DFT results

With GGA-PBEsol, we obtain for AlInO₃ (space group R3c) a lowest optical phonon at the zone centre (negative if imaginary) of 144.2 cm⁻¹, a mean electronic relative permittivity of 4.260, a mean lattice thermal conductivity at 300 K of 11.77 W/(m K), a lattice thermal conductivity across the c axis at 300 K of 11.59 W/(m K), a lattice thermal conductivity along the c axis at 300 K of 12.13 W/(m K) and a mean lattice thermal conductivity at 300 K with a single isotope of each element of 11.78 W/(m K).
With GGA-PBEsol, we obtain for LuN₂Sc (space group P3m1) a lowest optical phonon at the zone centre (negative if imaginary) of 67.20 cm⁻¹.
Calculations on Nb2MoO8 (space group P1) with r2SCAN meta-GGA yield a lowest optical phonon at the zone centre (negative if imaginary) of 60.89 cm⁻¹, a mean electronic relative permittivity of 4.872 and a long-wavelength refractive index (mean over directions) of 2.207.
Calculations on AlGaIn₂Se₄ (space group I4̄2m) with HISS yield a lowest optical phonon at the zone centre (negative if imaginary) of -46.20 cm⁻¹.
Calculations on CdZn3Se2Te2 (space group Pm) (-1.2% biaxial strain in the (010) plane) with r2SCAN meta-GGA yield a lowest optical phonon at the zone centre (negative if imaginary) of 39.05 cm⁻¹.
With r2SCAN meta-GGA, we obtain for Ba₂GaNbO₆ (space group Fm3̄m) (under biaxial strain of -3% in the (111) plane) a lowest optical phonon at the zone centre (negative if imaginary) of 128.7 cm⁻¹, a mean electronic relative permittivity of 4.710, a long-wavelength refractive index (mean over directions) of 2.170 and a birefringence (extraordinary less ordinary index) of 0.024.
When unstrained BaWO4 (I41/a) is measured, the refractive index is 1.84. With r2SCAN meta-GGA, we obtain for tetragonal barium tungsten oxide (under biaxial strain of +2% in the (001) plane) a lowest optical phonon at the zone centre (negative if imaginary) of 66.54 cm⁻¹, a mean electronic relative permittivity of 3.234, a long-wavelength refractive index (mean over directions) of 1.798 and a birefringence (extraordinary less ordinary index) of -0.001.
Calculations on 2H-niobium(IV) sulfide (space group P6₃/mmc) (+2.4% (0001) biaxial strain, out-of-plane dimension fixed) with BEEF-vdW yield a lowest optical phonon at the zone centre (negative if imaginary) of 19.38 cm⁻¹.
Calculations on CGa₂O (space group R3̄m) (fixed Al₂CO cell) with GGA-PBEsol yield a lowest optical phonon at the zone centre (negative if imaginary) of 71.24 cm⁻¹.
Calculations on Nb₂S₈SnTi (space group P1̄) ([001] axis strained uniaxially by +1.5%) with r²SCAN+D3(BJ) yield a lowest optical phonon at the zone centre (negative if imaginary) of -38.69 cm⁻¹.
Calculations on SC16 gallium monoarsenide (space group Pa3̄) with GFN1-xTB (tight binding) yield a lowest optical phonon at the zone centre (negative if imaginary) of 52.93 cm⁻¹.
Calculations on Li2O (space group Fm-3m) with DFT-LDA yield a lowest optical phonon at the zone centre (negative if imaginary) of 475.8 cm⁻¹.
With GGA-PBEsol, we obtain for Br₂Cl₄HfRb₂ (space group I4/mmm) a lowest optical phonon at the zone centre (negative if imaginary) of -26.60 cm⁻¹, a mean electronic relative permittivity of 3.158, a long-wavelength refractive index (mean over directions) of 1.777 and a birefringence (extraordinary less ordinary index) of 0.047.
With r2SCAN meta-GGA, we obtain for Ba2RuInO6 (space group Fm-3m) (remark: not the ground state) a lowest optical phonon at the zone centre (negative if imaginary) of 71.76 cm⁻¹.
With GGA-PBEsol, we obtain for Al₂N₃Y (space group Imm2) a lowest optical phonon at the zone centre (negative if imaginary) of 168.5 cm⁻¹, a mean electronic relative permittivity of 5.929 and a long-wavelength refractive index (mean over directions) of 2.435.
With PET-MAD-S 1.6 (machine-learned potential), we obtain for As₄Ga₃In₂P (space group R3m) a lowest optical phonon at the zone centre (negative if imaginary) of 37.00 cm⁻¹.
With GGA-PBEsol, we obtain for Ta3NbW4 (space group Cmmm) a lowest optical phonon at the zone centre (negative if imaginary) of 136.2 cm⁻¹, an electron-phonon coupling constant λ of 0.359 and an electrons' mean free path at 300 K of 13.58 nm.
With r2SCAN meta-GGA, we obtain for NbTaV (space group Imma) (sheared by +4.5% between the [100] and [001] axes) a lowest optical phonon at the zone centre (negative if imaginary) of 93.78 cm⁻¹.
Calculations on Al5C3N (space group P63mc) (-2% biaxial strain in the (0001) plane) with r2SCAN meta-GGA yield a lowest optical phonon at the zone centre (negative if imaginary) of 84.08 cm⁻¹, a mean electronic relative permittivity of 6.376 and a long-wavelength refractive index (mean over directions) of 2.525.
Calculations on AgAl₃CaGe₂La₂ (space group Amm2) with PET-OMat-S (machine-learned potential) yield a lowest optical phonon at the zone centre (negative if imaginary) of 80.43 cm⁻¹.
With HSE06 hybrid DFT, we obtain for C₂Ti₃ (space group P3̄m1) a lowest optical phonon at the zone centre (negative if imaginary) of 170.4 cm⁻¹.
Calculations on HfTi2SiC4 (space group P3m1) with BEEF-vdW yield a lowest optical phonon at the zone centre (negative if imaginary) of 70.82 cm⁻¹.
With r2SCAN meta-GGA, we obtain for CaPb₃Se₄ (space group Cmmm) a lowest optical phonon at the zone centre (negative if imaginary) of 37.85 cm⁻¹.
With MACE-MPA-0 (machine-learned potential), we obtain for AgTa₂ (space group P4/nmm) a lowest optical phonon at the zone centre (negative if imaginary) of 62.43 cm⁻¹.